Calculated properties

When BaSr2TiWO8 [R3m] is calculated with PET-OMAD-S (machine-learned potential) (remark: without LO-TO splitting), the top zone-centre optical mode is 974 1/cm. When ordered MgS0.6Se0.4 [R3m] is calculated with PET-MAD-S 1.6 (machine-learned potential) (remark: without LO-TO splitting), the top zone-centre optical mode is 396 1/cm. When YScIn2N4 (yttrium scandium indium nitride) [R-3m] (-1.5% [11-20] uniaxial strain) is calculated with DFT-r2SCAN (remark: without LO-TO splitting), the top zone-centre optical mode is 604 1/cm. We ran DFT-PBE on CuO (copper oxide) [P4_2/mmc] (+4.5% [110]/[001] shear strain) (remark: without LO-TO splitting) and found that its top zone-centre optical mode is 515 1/cm. In experiments on unstrained CuO (monoclinic tenorite, C2/c), the highest zone-centre phonon is 633.5 cm⁻¹ (powder, in situ Raman). We ran SevenNet-l3i5 (machine-learned potential) on RbCuSe [F-43m] (remark: without LO-TO splitting) and found that its top zone-centre optical mode is 159 1/cm. When AgBiS2 (silver bismuth sulfide) [R-3m] (+3.6% [11-20] uniaxial strain) is calculated with WC (remark: without LO-TO splitting), the top zone-centre optical mode is 254 1/cm. When Al2SbAs [P-4m2] is calculated with DFT (LDA) (remark: without LO-TO splitting), the top zone-centre optical mode is 364 1/cm. When ordered AlP0.2As0.8 [R3m] (biaxially strained by -1% in the (0001) plane) is calculated with DFT-PBEsol (remark: without LO-TO splitting), the top zone-centre optical mode is 438 1/cm. We ran Tersoff (force field) on ordered Si0.5Ge0.5 [P3m1] (remark: without LO-TO splitting) and found that its top zone-centre optical mode is 506 1/cm. Experimentally, Si0.5Ge0.5 (diamond-type random alloy, Fd-3m) has a highest zone-centre phonon of 490 cm⁻¹ (film, 300 K, Raman scattering). When a sheet of TiS2 is calculated with DFT-PBEsol (remark: without LO-TO splitting), the top zone-centre optical mode is 387 1/cm. We ran Stillinger-Weber (force field) on ordered Cd0.5Zn0.5S [P3m1] (biaxially strained by -1% in the (11-20) plane) (remark: without LO-TO splitting) and found that its top zone-centre optical mode is 458 1/cm. When ordered In0.2Ga0.8As [Imm2] is calculated with GFN1-xTB (tight binding) (remark: without LO-TO splitting), the top zone-centre optical mode is 243 1/cm. When CsCl-type RuSi [Pm-3m] (-1.5% uniaxial strain along [001]) is calculated with PET-MAD-S 1.6 (machine-learned potential) (remark: without LO-TO splitting), the top zone-centre optical mode is 254 1/cm. We ran MACE-MPA-0 (machine-learned potential) on ordered AlP0.25As0.25Sb0.5 [I-4] (remark: without LO-TO splitting) and found that its top zone-centre optical mode is 370 1/cm. When MgZn2O3 (magnesium zinc oxide) [P-3m1] (biaxially strained by +1.5% in the (0001) plane) is calculated with DFT-PBEsol (remark: without LO-TO splitting), the top zone-centre optical mode is 545 1/cm. When LiBeAs [P4/nmm] (+2.25% biaxial strain in the (110) plane) is calculated with PBEsol+D3(BJ) (remark: without LO-TO splitting), the top zone-centre optical mode is 576 1/cm. We ran EAM (force field) on Fe5Co3Ni2 intermetallic [Cmmm] (remark: without LO-TO splitting) and found that its top zone-centre optical mode is 297 1/cm. We ran SevenNet-l3i5 (machine-learned potential) on FePtNi2 intermetallic [Pmmm] (remark: without LO-TO splitting) and found that its top zone-centre optical mode is 221 1/cm. We ran DFT-PBE on CuPt-ordered In0.5Ga0.5Sb (remark: without LO-TO splitting) and found that its top zone-centre optical mode is 194 1/cm. When a free-standing 2D crystal of ordered W0.5Mo0.5Se2 (under an in-plane biaxial strain of +2%) is calculated with Stillinger-Weber (force field) (remark: without LO-TO splitting), the top zone-centre optical mode is 392 1/cm. We ran GFN1-xTB (tight binding) on In2Ga3AlN6 (indium gallium aluminum nitride) [Pm] (remark: without LO-TO splitting) and found that its top zone-centre optical mode is 519 1/cm. When Hf2ZrVN4 (hafnium zirconium vanadium nitride) [Pmm2] is calculated with MACE-MPA-0 (machine-learned potential) (remark: without LO-TO splitting), the top zone-centre optical mode is 533 1/cm. When MgZnO2 [Pm] is calculated with DFT-PBEsol (remark: without LO-TO splitting), the top zone-centre optical mode is 595 1/cm. When B3AlP2Sb2 [Amm2] is calculated with DFT-PBE (remark: without LO-TO splitting), the top zone-centre optical mode is 627 1/cm.